Crystal, Space group, System, Method, Result, observed
Nb3Mn3Al2, R3m, -, rSCAN, magnetic moment 0.85 μB per atom, -
Hg₃S₂Se, Cm, -, MACE-MPA-0 (machine-learned potential), formation energy -0.16 eV per atom, -
As₂O₅, Fdd2, "biaxial ε_∥ = +2.4%, (100) plane", LDA, volume 14.4 Å³ per atom, unstrained As2O5 (P212121): volume = 12.07 Å³/atom (diffraction)
Sr₂TiMoO₆ (strontium titanium molybdenum oxide), I4/m, -, GGA-PBEsol, lattice constant a 5.543 Å; lattice constant c 7.843 Å; density 5.720 g/cm³; mean distance to the nearest neighbour 2.114 Å; shortest distance from Mo to its first shell of neighbours 1.962 Å; longest distance from Mo to its first shell of neighbours 1.962 Å, -
GeSi3, Fmm2, "+2% biaxial strain in the (100) plane, other dimensions held", GGA-PBE, mean distance to the nearest neighbour 2.411 Å; shortest distance from Ge to its first shell of neighbours 2.437 Å; longest distance from Ge to its first shell of neighbours 2.494 Å, -
HfPtNi₂Si₄ (hafnium platinum nickel silicide), Pm, -, GGA-PBEsol, lattice constant a 5.050 Å; lattice constant b 3.481 Å; lattice constant c 6.705 Å; density 8.773 g/cm³; mean distance to the nearest neighbour 2.351 Å; β of the conventional cell 104.3 °, -
wurtzite FH₄N, -, -, GGA-PBE, electron effective mass 0.63 electron masses, -
1T-SnSe2, P-3m1, +0.5% uniaxial strain along [11-20], PBE+D3, "energy relative to the unstrained cell 0.181 meV/atom; uniaxial stress, positive in tension 0.430 GPa", -